{"formula": "La2N4VW", "sg": "Pmmm", "case": "3:3 superlattice", "xc": "PBEsol", "bulk modulus [GPa]": 193}
{"formula": "S2Se2TiZr", "sg": "P21/m", "case": "2:2 superlattice", "xc": "r2SCAN+D3(BJ)", "formation energy [eV/atom]": -1.57}
{"formula": "U2SbAsSe2", "sg": "P-4m2", "case": "1 + 1 superlattice", "xc": "PBEsol", "net magnetic moment [μB/atom]": 0.81}
{"formula": "CZn2", "sg": "Fm-3m", "xc": "LDA", "formation energy [eV/atom]": 0.66}
{"formula": "zinc cyanamide (ZnCN2)", "sg": "R-3m", "xc": "PBEsol", "volume [Å³/atom]": 10.5, "expt.": "ZnCN2 (I-42d): volume 13.16 Å³/atom (293 K, diffraction)"}
{"formula": "Ti2Rh", "sg": "I4/mmm", "xc": "PBEsol", "volume [Å³/atom]": 14.8}
{"formula": "Fe6SiGe", "sg": "Pm-3", "case": "1 + 1 superlattice", "xc": "HSE06", "density of states within about 0.4 eV of the Fermi level [states/eV per atom]": 0.274, "spin polarisation near the Fermi level [%]": -46.06, "largest spin moment on one atom [μB]": 3.030}
{"formula": "BrClI2Ti", "sg": "Cmmm", "case": "1:1 superlattice", "xc": "MS-B86bl", "remark": "doubtful: it includes the strain energy of another functional's geometry", "formation energy [eV/atom]": -0.95}
{"formula": "ordered LuSb0.5As0.5", "sg": "R-3m", "xc": "r2SCAN", "volume [Å³/atom]": 25.3}
{"formula": "NbMoCN", "sg": "P-3m1", "case": "2 + 2 superlattice", "xc": "PET-OMat-S (machine-learned potential)", "elastic Debye temperature [K]": 739.6}
{"formula": "C2InMnMo3Sn", "sg": "P3m1", "case": "2:2 superlattice", "xc": "r2SCAN", "density of states within about 0.4 eV of the Fermi level [states/eV per atom]": 0.575, "spin polarisation near the Fermi level [%]": -16.14, "largest spin moment on one atom [μB]": 2.616}
{"formula": "FeCo4ZnGa2", "sg": "P4/mmm", "xc": "LDA", "density of states within about 0.4 eV of the Fermi level [states/eV per atom]": 0.658, "spin polarisation near the Fermi level [%]": -7.87, "shear modulus (Hill average) [GPa]": 95.29, "Young's modulus (Hill average) [GPa]": 250.9, "elastic constant C11 [GPa]": 393.4, "elastic constant C12 [GPa]": 100.1}